Compound; Symmetry; Theory; Result; observed
chalcopyrite MgGeP₂; -; HSE06 hybrid DFT; "calculated direct gap Eg^dir 2.11 eV; D_calc 2.99 g/cm^3; signed distance to the hull of all other phases (positive above) 3 meV/atom"; MgGeP2 (sphalerite, F-43m): band gap 2.0 eV, density 2.92 g/cm³ (298 K, X-ray)
BaGd₂O₄; Cmcm, no. 63; r2SCAN meta-GGA; "D_calc 7.45 g/cm^3; signed distance to the hull of all other phases (positive above) 41 meV/atom; cohesive energy of the solid 6.50 eV/atom"; -
YCoNi; Imma, no. 74; r2SCAN meta-GGA; "D_calc 7.46 g/cm^3; signed distance to the hull of all other phases (positive above) 60 meV/atom; cohesive energy of the solid 4.71 eV/atom; total DOS at the Fermi energy 0.71 per eV per atom"; -
Sb₂O₃; Cmcm, no. 63; GGA-PBE; average volume per atom 28.7 Å^3/atom; Sb2O3 (Fd-3m): volume 17.10 Å³/atom (diffraction)